1. GaCo$_2$Ti (I4/mmm): r²SCAN+rVV10 total magnetic moment per atom 0.26 μB/atom [experimental value: GaCo2Ti (Fm-3m): saturation moment per atom = 0.1875 μB]
2. C$_2$Br$_4$S$_2$ (P2$_1$/c): r²SCAN+D3(BJ) (remark: without LO-TO splitting) highest optical phonon frequency at Γ 813 1/cm
3. Sr2TiAlO6 (Fm-3m): HSE06 hybrid DFT (remark: doubtful: it includes the strain energy of another functional's geometry) E$_f$ -2.91 eV atom⁻¹
4. SiS (silicon(II) sulfide) (Cmc2$_1$), +3% biaxial strain in the (010) plane: r²SCAN+D3(BJ) lowest optical-branch frequency at the BZ center (negative for an imaginary mode) 23.89 1/cm
5. Al$_2$Ga$_2$BAs$_5$ (R3m): r2SCAN meta-GGA lowest optical-branch frequency at the BZ center (negative for an imaginary mode) 47.96 1/cm, κ$_l$,avg (300 K) 17.39 W/mK, basal-plane (⊥ c) lattice thermal conductivity at T = 300 K 19.32 W/mK, mean phonon thermal conductivity κ$_{ph}$ at 300 K, excluding phonon-isotope scattering 17.61 W/mK
6. CaKCsBrI$_3$ (Imm2): DFT (PBEsol) effective mass of electrons 0.34 m0
7. Mg$_3$LiRbO$_4$ (Cm): DFT (PBEsol) K$_0$ 79 GPa
8. B$_2$Al$_5$As$_4$Sb$_3$ (R3m): MACE-MPA-0 (machine-learned potential) volume 23.0 Å^3/atom
9. ScFe$_2$VN (P4/mmm): PBEsol+DMFT calculated bandgap energy 0.00 eV
10. ceria (ceric oxide) (Fm$\bar{3}$m), -4.5% biaxial strain in the (110) plane: LDA+U lowest optical-branch frequency at the BZ center (negative for an imaginary mode) 312.6 1/cm, average electronic part of the relative permittivity 6.491, n$_{avg}$ (long-wavelength limit, mean over directions) 2.548 [experimental value: unstrained CeO2 (cubic, Fm-3m): refractive index = 2.2 (at 5000 nm); unstrained CeO2 (fluorite, Fm-3m): electronic permittivity = 5.31]
11. Li$_9$NSe$_3$ (Pm$\bar{3}$m): HSE06 hybrid DFT E$_f$ -1.09 eV atom⁻¹
12. Co$_2$MgSrSi$_2$ (P$\bar{3}$m1): DFT (PBEsol) c$_{13}$ 34.96 GPa, c$_{33}$ 145.3 GPa, c$_{44}$ 48.54 GPa, highest spin moment of any atom 0.080 Bohr magnetons, polycrystalline Poisson's ratio ν (Hill average) 0.227, polycrystalline longitudinal sound velocity 5.904 km s⁻¹
13. AlGa$_5$P$_4$Sb$_2$ (Pmm2), +1.5% biaxial strain in the (001) plane: MACE-MPA-0 (machine-learned potential) strain energy 3.089 meV per atom, mean biaxial stress (tension positive) 1.391 GPa
14. NiZn$_5$O$_6$ (C2/m): PBEsol+DMFT largest paramagnetic-state d-shell local moment at long times 1.886 Bohr magnetons, largest instantaneous d-electron local moment 1.915 Bohr magnetons
15. TiSiC$_2$ (R3m), +0.5% uniaxial strain along [0001]: DFT (PBEsol) volume 11.6 Å^3/atom
16. Ca$_3$Sr$_2$BaAs$_6$ (R32): DFT (PBEsol) E$_f$ -1.07 eV atom⁻¹